Calculated properties

Calculations on GaAlAsSb (P3m1, no. 156) (-0.5% strain applied along the [1-100] axis) with PBE yield a total energy per atom referenced to zero strain of 0.104 meV per atom and a uniaxial stress (tension positive) of -0.328 GPa.

With MS2, we obtain for PtCoNi2B2 (Fmm2, no. 42) a magnetic moment per atom of 0.22 Bohr magnetons per atom.

With HSEsol, we obtain for germanium monoxide (GeO) (P4/nmm, no. 129) (at 1.5 gigapascals) a computed band gap Eg of 1.26 eV.

Calculations on LiAsSe2 (P4/mmm) with PBE (remark: doubtful) yield a density of states N(E) averaged over approximately EF ± 0.2 eV of 0.165 states/eV per atom.

With PBE, we obtain for Cu2NiTi3S8 (R-3m) a density of states N(E) averaged over approximately EF ± 0.4 eV of 0.416 states/eV per atom, a spin polarisation near the Fermi level of 11.40 % and a largest atomic spin magnetic moment of 0.784 μB.

With PBE, we obtain for IrCo3Si4 (R3, no. 146) ((0001) biaxial strain, ε = -1%) a lattice parameter a of 6.340 Å, a c of 7.925 Å, a calculated density of 8.693 g/cm^3, a mean distance to the closest neighbouring atom of 2.340 Å, a d_min(Si–first shell) of 2.324 Å and a maximum first-shell bond length around silicon of 2.919 Å.

Calculations on wurtzite AlSb (P63mc) with GW (G0W0 from PBE) yield a computed direct band gap of 1.536 eV. In experiments on AlSb (phase not stated), the smallest direct gap is 2.3 eV (0 K, at zone centre).

Calculations on 6H-SiC (P63mc) (started as P63mc) with PBE0 yield a computed direct band gap of 4.908 eV. As measured, SiC (3C, F-43m) has a smallest direct gap of 6.0 eV (298 K).

With GFN1-xTB (tight binding), we obtain for GeSi2N4 (Pm, no. 6) an effective mass of electrons of 0.89 m0.

With PBEsol, we obtain for La2NiMnS6 (Fm-3m) (at 7.5 GPa) a volume of 17.3 A^3/atom.

Calculations on vanadium(III) chloride (VCl3) (R-3, no. 148) with PBE0 (remark: not the ground state) yield a computed band gap Eg of 0.00 eV. In the lab, VCl3 (R-3) shows a band gap of 2.08 eV (film, 1 layer, 4.3 K, scanning tunnelling spectroscopy).

Calculations on a 2D slab of HfVS4 (uniaxially strained in-plane by +1.6%, normal to a shortest lattice vector, remaining dimensions unchanged) with PBE yield a density of states N(E) averaged over approximately EF ± 0.2 eV of 0.491 states/eV per atom, a spin polarisation near the Fermi level of 96.53 %, a largest atomic spin magnetic moment of 1.045 μB, a total energy per atom referenced to zero strain of 1.867 meV per atom and a σ2D (uniaxial, tensile positive) of 1.130 N/m.

With PBEsol, we obtain for Sr2HfTiO6 (Pmm2) (remark: doubtful: it includes the strain energy of another functional's geometry) a ΔHf of -3.28 eV per atom.

With PBE, we obtain for Ba2TiSnO6 (P4/mmm, no. 123) (remark: doubtful: it includes the strain energy of another functional's geometry) a ΔHf of -2.60 eV per atom.

Calculations on AuSn2Sb2 (Aea2) (+1% biaxial strain in the (001) plane) with PBEsol yield a maximum first-shell bond length around gold of 2.977 Å and a strain perpendicular to the (001) plane of -1.097 %.

With PBE, we obtain for MnFePdNi5 (Amm2, no. 38) ((001) biaxial strain, ε = -3%) a volume of 11.6 A^3/atom.

Calculations on B2NP (P-6m2, no. 187) with vdW-DF2 yield a frequency of the lowest Γ-point optical mode (negative values denote imaginary frequencies) of -270.1 cm^-1.

Calculations on a 2D slab of ZrPtSe4 with PBE yield an electron affinity of 5.00 eV.

With HSE06, we obtain for Sr2ZrTiO6 (P4/mmm) a computed direct band gap of 3.926 eV.

With PET-MAD-S 1.6 (machine-learned potential), we obtain for Zr2N2O (P2_1/m, no. 11) ((001) biaxial strain, ε = +1.5%) a frequency of the lowest Γ-point optical mode (negative values denote imaginary frequencies) of -25.20 cm^-1.

Calculations on Ga3AlP2As2 (Cm, no. 8) (+1.5% strain applied along the [001] axis) with HSEsol yield a computed direct band gap of 1.686 eV.

With PBE, we obtain for ordered Cd0.75Zn0.25O (P-1, no. 2) (C2/m site ordering) a lattice parameter a of 3.288 Å, a unit-cell parameter b of 5.714 Å, a c of 5.728 Å, a calculated density of 7.637 g/cm^3 and a mean distance to the closest neighbouring atom of 2.269 Å.

With PBE, we obtain for Ti5V2C2N5 (R3m, no. 160) a density of states N(E) averaged over approximately EF ± 0.4 eV of 0.457 states/eV per atom.

With PBEsol, we obtain for HfNbTiN3 (Imm2, no. 44) (constrained to the HfZrTiN3 lattice) a mean distance to the closest neighbouring atom of 2.185 Å and a mean Nb-site bond distance (CN = 6) of 2.242 Å.